We ran DFT-LDA on AgZnNbO4 (I-4) (+0.75% biaxial strain in the (001) plane) and found that its effective mass of electrons is 0.64 m₀.
When Nd3FeSn (Pm-3m) is calculated with PBEsol+SOC (remark: doubtful), the N(E) within ~0.2 eV of E_F is 3.770 states/eV per atom, the maximum spin magnetic moment on a single atom is 3.039 μ_B and the highest atom-resolved orbital moment m_L in absolute value is 2.940 μ_B.
When ReFe (Pmma) is calculated with DFT (PBEsol), the lowest Γ-point phonon frequency excluding acoustic modes (imaginary reported as negative) is 108.1 cm⁻¹.
We ran HSE06 hybrid DFT on Cd3SnSSe3 (Cm) (on the lattice of Pb3SnSSe3) and found that its calculated bandgap energy is 1.00 eV.
When CuSnF6 (P-31c) is calculated with SevenNet-l3i5 (machine-learned potential), the lowest Γ-point phonon frequency excluding acoustic modes (imaginary reported as negative) is -47.75 cm⁻¹.
When KHF2 (P63/mmc) (on the lattice of TlHF2) is calculated with DFT (PBEsol), the calculated bandgap energy is 6.39 eV.
We ran MACE-MPA-0 (machine-learned potential) on ilmenite nickel titanium oxide (R-3) and found that its average volume per atom is 10.4 Å³/atom. When it is measured, the volume is 10.11 Å³/atom (diffraction).
We ran DFT (PBEsol) on MnRuIr4 (P2/m) and found that its average volume per atom is 13.5 Å³/atom.